compound, symmetry, case, lab value, theory, remark, result
Co3PtSi4, R3, -, -, r²SCAN, -, calculated band gap 0.00 eV
α-germanium selenide, Pnma, "free-standing 2D crystal, 1-layer slab", "GeSe (orthorhombic layered, Pnma): ionisation energy = 5.48 eV (XPS)", DFT-LDA, -, ionization potential 4.79 eV
intermetallic FeNi2, Pmmm, -, -, DFT-LDA, -, calculated band gap 0.00 eV
B2 MgLu, Pm-3m, "neutral Mg vacancy, 32-atom cell", -, r²SCAN, -, mean outward shift of the defect site's first shell of neighbours -0.060 Å; largest shift of a host atom 0.072 Å
Y2PtZn, P4/mmm, "(110) surface, 10.1 Å film", -, r²SCAN, -, work function 3.38 eV
ordered Ge1.5Si1.5N4, Imm2, -, -, GGA-PBE, -, volume 9.4 Å³ per atom
CdSnAsP, I212121, -, -, r²SCAN, -, density 5.202 g/cm³; mean distance to the nearest neighbour 2.568 Å; lattice constant a 6.001 Å; lattice constant b 6.063 Å; lattice constant c 11.83 Å; mean distance from P to its 4 nearest neighbours 2.562 Å
thallium bismuth telluride (TlBiTe2), R-3m, "(11-20) slab, film 4.5 angstroms in thickness", -, GGA-PBEsol, -, surface energy 0.27 J/m²
ordered Hf0.5Zr0.5SnS4, Pm, -, -, PET-OMAD-S+D3(BJ) (machine-learned potential), -, lowest optical phonon at the zone centre (negative if imaginary) 52.34 cm⁻¹
NiTiTa2O8, Imm2, -, -, vdW-DF-C09, -, largest spin moment on one atom 1.519 μB
magnesium oxide (MgO), Fm-3m, -, "band gap = 7.5 eV (rocksalt, direct)", r²SCAN, -, calculated band gap 5.62 eV
B2BaCuO5, C2, "point defect H(i) (q = 0), 27-site supercell", -, optB88-vdW, doubtful, net spin moment of the cell 0.189 μB; largest spin moment on one atom 0.489 μB